Computed values

K2SiO3 (space group Cmcm, orthorhombic) was studied in DD-r2SCANH, where its calculated electronic band gap equals 8.07 eV.
Zn2Fe3MoO8 (space group Cm) was studied in HSE06 hybrid DFT, where its calculated electronic band gap equals 1.44 eV.
Within r2SCAN+U, iron vanadium oxide (Fe5V3O12) (space group R3, rhombohedral) is found to have a calculated electronic band gap of 0.75 eV.
Within DD-r2SCANH, lithium fluoride (LiF) is found to have a calculated electronic band gap of 15.71 eV. Measurements on it find a band gap of 13.6 eV (NaCl structure).
lutetium bismuth telluride (LuBiTe3) (space group R3m, rhombohedral) was studied in HSE06 hybrid DFT, where its calculated electronic band gap equals 1.46 eV.
MgSeO3 (space group Pnma, orthorhombic) was studied in an optimally tuned hybrid with spin-orbit coupling, where its calculated electronic band gap equals 6.62 eV.
Within r2SCAN+rVV10, Cs2NiCl6 (space group Fm-3m) is found to have a calculated electronic band gap of 0.88 eV.
Within GGA-PBE, ferruccite (NaBF4) (space group Cmcm) is found to have a calculated electronic band gap of 7.77 eV.
Within HSE06 hybrid DFT, TbErCl6 (space group P-3) (remark: 4f levels left out) is found to have a calculated electronic band gap of 5.21 eV.
K4Sb2Br3Cl9 (space group P-1, triclinic) was studied in HSEsol, where its calculated electronic band gap equals 0.68 eV.
Within HSE06 hybrid DFT, intermetallic CsBaBi (space group P63/mmc, hexagonal) is found to have a calculated electronic band gap of 0.86 eV.
Within HSE06 hybrid DFT, TlC7F (space group P3) is found to have a calculated electronic band gap of 0.15 eV.
intermetallic Pd2PbSn3 (space group R3m, rhombohedral) was studied in GGA-PBEsol, where its calculated electronic band gap equals 0.00 eV.
half-Heusler TmPtBi was studied in r2SCAN meta-GGA (remark: 4f levels left out), where its calculated electronic band gap equals 0.00 eV.
Within r2SCAN+rVV10, lithium manganese selenide (Li2MnSe2) (space group Pmma, orthorhombic) is found to have a calculated electronic band gap of 2.34 eV.
Within r2SCAN meta-GGA, Cs2CuCoS2Cl (space group Cccm) is found to have a calculated electronic band gap of 0.98 eV.
intermetallic Fe11Co3Rh2 (space group Pm-3m, cubic) was studied in r2SCAN meta-GGA, where its calculated electronic band gap equals 0.00 eV.
CsZn2(BO3)F2 (space group R32, rhombohedral) was studied in HSE06 hybrid DFT, where its calculated electronic band gap equals 5.36 eV.
BaTeO3 (space group P21/m, monoclinic) was studied in GGA-PBE, where its calculated electronic band gap equals 2.71 eV. Experiment gives BaTeO3 (P21/m) an optical gap of 3.8 eV (from a Tauc plot for direct transitions, at an unstated temperature, by diffuse reflectance, on a powder).
cesium platinum selenide (Cs2Pt3Se4) (space group Fmmm, orthorhombic) was studied in HSE06 hybrid DFT, where its calculated electronic band gap equals 2.22 eV.
potassium copper manganese fluoride (K3Cu2Mn2F12) (space group C2/m, monoclinic) was studied in r2SCAN meta-GGA, where its calculated electronic band gap equals 0.00 eV.
K2InH2(BH4) (space group P21/m, monoclinic) was studied in r2SCANh, where its calculated electronic band gap equals 1.69 eV.
LaBi6Se9Br3 (space group P-6, hexagonal) (spin polarisation off) was studied in r2SCAN+rVV10, where its calculated electronic band gap equals 1.07 eV.
Within GGA-PBE, titanium aluminum silicide (Ti2AlSi) (space group I4/mmm, tetragonal) is found to have a calculated electronic band gap of 0.00 eV.
Within HSE06 hybrid DFT, lanthanum tantalum oxide (LaTaO4) (space group P21/m, monoclinic) is found to have a calculated electronic band gap of 3.89 eV.
ZnGaON (space group P3m1, trigonal) was studied in HSE06 hybrid DFT, where its calculated electronic band gap equals 2.67 eV.
Within GGA-PBE, RbPt2S3 (space group R-3m) is found to have a calculated electronic band gap of 1.25 eV.
Within r2SCAN meta-GGA, intermetallic LuSc2Pt4In (space group P4/mmm, tetragonal) is found to have a calculated electronic band gap of 0.00 eV.
BeCO3 (space group I-4, tetragonal) was studied in HSE06 hybrid DFT, where its calculated electronic band gap equals 7.81 eV.
rubidium chromium molybdenum chloride (Rb2CrMoCl6) (space group C2/c, monoclinic) was studied in r2SCAN+U+rVV10, where its calculated electronic band gap equals 1.81 eV.
Ba5Ta4O15 (space group P-3m1) was studied in r2SCANh, where its calculated electronic band gap equals 4.45 eV. Experimentally, it has a band gap of 4.06 eV (undoped).
Cu2HfTe3 (space group C2/m) was studied in GGA-PBE, where its calculated electronic band gap equals 0.08 eV.